First-principles data

Al3 Cu3 Ru4 (Cm, No. 8)
functional: PBEsol
volume: 13.0 Å³ per atom

CoNi3 (I4/mmm)
functional: LDA
volume: 10.0 Å³ per atom

ordered Ga$_{0.75}$Al$_{0.25}$N (Cm, No. 8)
functional: SevenNet-0+D3(BJ) (machine-learned potential)
volume: 11.2 Å³ per atom

Ba2ScBiN6 (P4/mmm), +2.4% uniaxial strain along [110]
functional: PBEsol
volume: 15.8 Å³ per atom

Fe6InSi (P-6m2)
functional: PET-OMat-S (machine-learned potential)
volume: 12.6 Å³ per atom

C4 Cl4 S3 (P$\bar{1}$, No. 2), P = 1 GPa
functional: PET-OMAD-S+D3(BJ) (machine-learned potential)
volume: 17.8 Å³ per atom
measured: C4 Cl4 S3 (P-1) at ambient pressure: volume = 21.18 Å³/atom (180 K, diffraction)

Se1 Te1 (P6$_3$/mmc, No. 194)
functional: r2SCAN
volume: 26.6 Å³ per atom

Mg1 S2 Zr1 (P6$_3$/mmc, No. 194)
functional: r2SCAN
volume: 17.7 Å³ per atom

Al5 Ta1 W2 (P4/mmm, No. 123)
functional: TPSS
volume: 15.5 Å³ per atom

B6 Co12 La1 (R$\bar{3}$m, No. 166)
functional: SevenNet-0 (machine-learned potential)
volume: 10.1 Å³ per atom

ZnCd3Te4 (Pm-3m)
functional: rMS-RPBEl
volume: 27.1 Å³ per atom

Cu2 Ga1 Ti1 (Fm$\bar{3}$m, No. 225)
functional: PBEsol
volume: 13.0 Å³ per atom

Ge1 Sb4 Se7 (P$\bar{3}$m1, No. 164)
functional: rev-vdW-DF2
volume: 26.3 Å³ per atom

Al4 Ti2 Y1 (I4/mmm, No. 139)
functional: r2SCAN
volume: 18.3 Å³ per atom

lithium aluminate (P6$_3$/mmc, No. 194), P = 8 GPa
functional: CHGNet 0.3.0 (machine-learned potential)
volume: 9.6 Å³ per atom
measured: LiAlO2 (P41212) at ambient pressure: volume = 10.52 Å³/atom (diffraction)

K2 Na1 O9 Ta3 (P$\bar{3}$m1, No. 164), biaxially strained by -1.6% in the (0001) plane
functional: r2SCAN
volume: 12.4 Å³ per atom